WRuNi2 (space group I-4m2, tetragonal); r²SCAN+rVV10; ρ0λ within the basal plane: 11.86 10⁻¹⁶ Ω m²; (ρλ)_c: 7.689 10⁻¹⁶ Ω m²
CaCd3F8 (space group Pm-3m); PET-OMAD-S (machine-learned potential); cell volume per atom: 13.1 Å^3/atom
B2NP (space group P-4m2, tetragonal), external pressure of 6 GPa; DFT-PBEsol; lowest optical phonon frequency at Γ (imaginary shown as negative): 255.8 cm⁻¹; average κL at 300 K: 123.7 W/(m K); κL (⊥ c, 300 K): 134.4 W/(m K); lattice thermal conductivity κL along c at 300 K: 102.5 W/(m K); average lattice thermal conductivity of the isotopically pure crystal at 300 K: 132.1 W/(m K)
Ta3Au2 (space group I4/mmm, tetragonal); mBEEF; density of states N(E) averaged over approximately EF ± 0.2 eV: 0.590 states/eV per atom
Hg5S3Se2 (space group R3m); Stillinger-Weber (force field); Hill-averaged shear modulus GH: 21.81 GPa; E_Hill: 58.49 GPa; second-order elastic constant C11: 92.25 GPa; second-order elastic constant C12: 48.23 GPa; second-order elastic constant C13: 43.41 GPa; second-order elastic constant C33: 96.11 GPa
Ga3AlPAs3 (space group R3m, rhombohedral), external pressure of 4 GPa; DFT-PBEsol; lowest optical phonon frequency at Γ (imaginary shown as negative): 47.68 cm⁻¹
ScNiAs (space group F-43m, cubic), (001) biaxial strain, ε = -1.5%; AM05; computed direct gap Eg,dir: 1.324 eV
L12 ZrAl3 (space group Pm-3m, cubic), external pressure of 12 GPa; HISS; lowest optical phonon frequency at Γ (imaginary shown as negative): 259.9 cm⁻¹
LuCu4In (space group F-43m, cubic); DFT-r2SCAN; VRH Poisson's ratio: 0.281; longitudinal wave velocity of the polycrystalline aggregate: 4.514 km s⁻¹; S-wave velocity of the polycrystalline material: 2.493 km s⁻¹; elastic Debye temperature θD: 335.3 K [lab value: Debye temperature 305 K (calorimetric, relaxation calorimetry)]
Na3IF2 (space group P-3m1, trigonal); DFT-PBEsol; Hill-averaged shear modulus GH: 14.72 GPa; E_Hill: 37.84 GPa; second-order elastic constant C11: 53.73 GPa; second-order elastic constant C12: 25.99 GPa; second-order elastic constant C13: 19.09 GPa
HfTaGaC (space group P-3m1, trigonal); PET-OMAD-S (machine-learned potential); cell volume per atom: 14.9 Å^3/atom
TaTi2SiC4 (space group P3m1, trigonal), [0001] axis strained uniaxially by -2.4%; DFT-r2SCAN; density of states N(E) averaged over approximately EF ± 0.2 eV: 0.250 states/eV per atom; strain energy: 4.887 meV per atom; uniaxial tensile stress (negative in compression): -4.979 GPa
MoIr2Al (space group P4/mmm, tetragonal); DFT (LDA); density of states N(E) averaged over approximately EF ± 0.2 eV: 0.303 states/eV per atom; mean Fermi speed: 6.979 10⁵ m/s
TiPdPtIn (space group F-43m); DFT-HSE06; computed E_gap: 0.00 eV
LaRhF6 (space group R-3); DFT-HSE06; computed direct gap Eg,dir: 4.519 eV
AgBF4 (space group Cmcm, orthorhombic); DFT-PBEsol (remark: doubtful); direction-averaged hole mass mh (harmonic mean): 4.479 m_0